First-principles data

formula & space group & system & theory & remark & result & experiment \\
\hline
TiMoS$_{2}$Se$_{2}$ & P3m1, no. 156 & chlorine-on-sulfur substitution (next to 3 Mo), 1 of 8 replaced & LDA & doubtful: it includes the strain energy of another functional's geometry & substitution energy 0.40 eV & - \\
Na$_{2}$HPO$_{4}$ & P2$_{1}$, no. 4 & nitrogen-on-oxygen substitution (site 4 of 4), 1 of 16 replaced & SevenNet-l3i5 (machine-learned potential) & - & substitution energy 5.15 eV & - \\
Mn$_{2}$InB$_{2}$(100) slab & Cmmm, no. 65 & film 4.3 angstroms in thickness & PBE & doubtful & work function 4.41 eV & - \\
D03-ordered Fe$_{3}$Co(110) slab & - & film 6.0 angstroms in thickness & PET-OMat-S (machine-learned potential) & - & surface energy 2.46 J/m2 & - \\
perovskite RbVF$_{3}$ & - & tungsten-on-vanadium substitution, 1 of 8 replaced & PBEsol & doubtful & substitution energy 5.98 eV & - \\
GeSnSTe(11$\bar{2}$0) slab & R3m, no. 160 & film 4.2 angstroms in thickness & PBE & - & mean distance to the nearest neighbour 2.598 Å; distance between the film's outermost nuclei 1.953 Å; shortest distance between two atoms 2.456 Å & - \\
Al$_{6}$P$_{3}$Sb$_{2}$As(100) slab & C2, no. 5 & film 6.1 angstroms in thickness & PBEsol & - & ionization potential 5.22 eV & - \\
alpha-cristobalite-like CO$_{2}$ & - & - & PBE & - & lattice constant a 4.072 Å; lattice constant c 5.645 Å; density 3.124 g/cm³; mean distance to the nearest neighbour 1.376 Å; shortest distance between two atoms 1.376 Å & CO2 (dry ice, Pa-3): density = 1560 kg/m³ \\
alpha-quartz BeF$_{2}$(0001) slab & - & film 7.0 angstroms in thickness & r²SCAN & - & surface energy 0.95 J/m2 & - \\
L11 NiCu & - & - & PBEsol & - & formation energy 0.01 eV/atom & - \\
Ga$_{2}$AlAs$_{2}$Sb & P3m1, no. 156 & zinc-on-gallium substitution (next to 1 As and 3 Sb), 5.56% Zn substitution & PBEsol & - & calculated gap between filled and empty levels 0.000 eV & - \\
PtS$_{2}$ & P$\bar{3}$m1, no. 164 & two-dimensional (2D) nanosheet, 5-layer & PBE+D3(BJ) & - & cleavage energy 0.61 J/m2 & - \\
ZrTiS$_{3}$Se & P3m1, no. 156 & hafnium-on-zirconium substitution, 1 of 4 replaced & r2SCAN+D3(BJ) & - & substitution energy -0.12 eV & - \\
Pb4SiGe & P4/mmm & (101) surface, 16.6 Å film & PW91 & - & density of states within about 0.2 eV of the Fermi level 0.487 states/eV per atom & - \\
PI$_{3}$ & R$\bar{3}$, no. 148 & neutral iodine vacancy, 32 atoms per supercell & r2SCAN+rVV10 & - & net spin moment of the cell 1 μB; largest spin moment on one atom 0.352 μB & - \\
B1 RbBr & - & neutral interstitial rubidium, 32 atoms per supercell & PBE & doubtful & net spin moment of the cell 0.002 μB; largest spin moment on one atom 0.000 μB & - \\
NaBi(110) slab & P4/mmm, no. 123 & film 14.4 angstroms in thickness & PBEsol & doubtful & surface energy 0.35 J/m2 & - \\
ScAlAs$_{2}$ & R$\bar{3}$m, no. 166 & tin-on-aluminum substitution, 1 of 7 replaced & PBE & - & lattice constant a 3.831 Å; lattice constant c 19.09 Å; mean distance from the doped site to its 6 nearest neighbours 2.837 Å; change in volume per atom 2.668 % & - \\
rutile SnO2 & P42/mnm & neutral O vacancy, 24-atom cell, Sn-rich & PBEsol & - & formation energy 1.48 eV & - \\
Ca$_{2}$PI(11$\bar{2}$0) slab & R$\bar{3}$m, no. 166 & film 8.6 angstroms in thickness & r²SCAN & - & mean distance to the nearest neighbour 2.878 Å; distance between the film's outermost nuclei 6.523 Å; shortest distance between two atoms 2.735 Å & - \\
Ga$_{4}$PAs$_{3}$ & Pmm2, no. 25 & - & PBE0@PBE & - & calculated widest gap near the Fermi level 2.239 eV; calculated gap between filled and empty levels 2.239 eV & Ga4PAs3 (alloy, F-43m): band gap = 1.72 eV (film, photoluminescence) \\
La$_{3}$AgSiS$_{7}$ & P6$_{3}$, no. 173 & neutral interstitial lanthanum, 24-atom host supercell, chemical potentials taken from the elemental phases & PBEsol & - & formation energy 1.09 eV & - \\
LiAgCl2 & R3m & (11-20) surface, 8.0 Å film & PBEsol & - & calculated band gap 2.78 eV & - \\
SrSnP(100) slab & P4/nmm, no. 129 & film 10.8 angstroms in thickness & PBEsol & - & work function 3.57 eV & - \\